Calculated properties

crystal, space group, system, theory, remark, cell volume per atom [Å³ per atom], observed
Pb2MoO5, I4mm, -, AM05, -, 19, Pb2MoO5 (C2/m): volume = 16.98 Å³/atom (diffraction)
HgMg3Se3Te, P3m1, -, GGA-PBEsol, -, 28, -
Ni₃RhPt₂, "P3m1, no. 156", -, MACE-MPA-0 (machine-learned potential), -, 13, -
cubic perovskite SrNbO₃, "Pm-3m, no. 221", (111) in-plane biaxial strain of +0.8%, r²SCAN, -, 13, unstrained SrNbO3 (Pnma): volume = 13.07 Å³/atom (diffraction)
HfW₄Si₃C₈, "P3m1, no. 156", -, PET-MAD-S 1.6 (machine-learned potential), -, 12, -
TaNi3, Pmmn, -, EAM (force field), -, 12, volume = 12.22 Å³/atom (diffraction)
HfZrCoSi₂, "I-4m2, no. 119", -, LDA, -, 16, -
CS₂, "Pnma, no. 62", pressurized to 0.5 GPa, PBEsol+D3(BJ), -, 22, -
Au₆InSb, "Pmm2, no. 25", +1.5% [100] uniaxial strain, PET-MAD-S 1.6 (machine-learned potential), doubtful: it relaxed to a cell whose proportions differ from the given one's by over 8%, 19, -
SnMo₂S₄Te₂, "Cm, no. 8", -, rVV10, -, 24, -
Sc5BiSe4, Immm, +0.5% biaxial strain in the (001) plane, SevenNet-0 (machine-learned potential), -, 22, -
Co₄PdRu₃, "P-6m2, no. 187", -, OFR2, not the ground state, 12, -
PPbF₇, "P-1, no. 2", -, r²SCAN+rVV10+SOC, -, 12, -
CdZnSeTe, "R3m, no. 160", -, HSE, -, 29, -
Ta₂Co₂Al, "P4/mbm, no. 127", (001) in-plane biaxial strain of -1.5%, r²SCAN, -, 14, -
YCoZn₄, "F-43m, no. 216", pressurized to 2.5 GPa, r²SCAN, -, 15, -